First-principles data

HfLi4Zn (F-43m)
functional: HSE06
DOS within ~0.2 eV of EF: 0.246 states/eV per atom

Ba1 La2 Nb2 O9 (I4/mmm, #139)
functional: r²SCAN+D3(BJ)
conduction-band effective mass: 0.46 m_0

I1 Mg1 O6 Tl1 (P312, #149)
functional: r2SCAN
polycrystalline shear modulus in the Voigt-Reuss-Hill approximation: 55.08 GPa
polycrystalline Young's modulus (Hill): 145.1 GPa
C11: 242.1 GPa
C12: 105.4 GPa
C13: 82.77 GPa
C33: 180.8 GPa

Bi1 In1 Se2 (R3m, #160), ordered, space group R3m, 55% unlike pairs
functional: LDA
remark: doubtful: it includes the strain energy of another functional's geometry
energy difference ΔE with respect to the R3m arrangement having 40% dissimilar-atom pairs: 23.77 meV/atom

Co1 Hf2 Ni1 Si4 (Pm, #6), in the unit cell of Ti2CoNiSi4
functional: HSE06
DOS within ~0.2 eV of EF: 0.242 states/eV per atom

B2 Fe5 Si1 (I4/mcm, #140), ε_[100] = +0.8%, uniaxial
functional: PBEsol
V/N: 9.4 Å3/atom

Se8 Ta1 W3 (Imm2, #44), uniaxial [100] strain of +1.5%, laterally clamped
functional: LDA
calculated electronic band gap: 0.00 eV

Mn4FeGa (C2/m)
functional: optPBE-vdW
remark: doubtful
DOS within ~0.2 eV of EF: 0.951 states/eV per atom
spin polarization near EF: -7.75 %
largest on-site spin moment: 1.938 μB

Ba3Nb2TiO9 (P-3m1), at 10 GPa
functional: HSE06
DOS within ~0.4 eV of EF: 0.193 states/eV per atom

Fe1 Zn6 (Fm-3m, #225), +2% (111) biaxial strain
functional: PBEsol+DMFT
maximum PM-phase persistent d-shell moment: 0.514 μB
largest instantaneous d-shell magnetic moment: 1.751 μB
quasiparticle mass enhancement 1/Z: 1.423

LiAgB2S4 (I-4)
functional: PET-MAD-S 1.6 (machine-learned potential)
polycrystalline shear modulus in the Voigt-Reuss-Hill approximation: 35.68 GPa
polycrystalline Young's modulus (Hill): 93.04 GPa
C11: 130.1 GPa
C12: 49.06 GPa
C13: 65.15 GPa
C33: 95.54 GPa

F2 O1 (Pnma, #62), at p = 2 GPa
functional: LDA
conduction-band effective mass: 1.85 m_0

Cl4 Si1 (I-43m, #217), in the unit cell of SiBr4
functional: r²SCAN+D3(BJ)
median energy of optical transitions: 11.25 eV

K1 Li1 Mn1 O2 (C2/m, #12), ferromagnetic
functional: HISS
remark: doubtful
directionally averaged hole effective mass (harmonic mean): 1.456 m_0

Pd9Ni2Au (P4/mmm)
functional: PBEsol
lattice constant a: 3.845 Å
c lattice constant: 11.47 Å
density ρ: 12.46 g/cm3
mean nearest-neighbour distance: 2.678 Å
minimum first-shell distance around Pd: 2.668 Å
maximum first-shell Pd–neighbour separation r_max: 2.795 Å

Si1 Zr2 (I4/mcm, #140), ε_[001] = -0.75%, uniaxial
functional: MACE-MPA-0 (machine-learned potential)
V/N: 19.3 Å3/atom
expt.: unstrained Si1 Zr2 (I4/mcm): volume 19.39 Å³/atom (diffraction)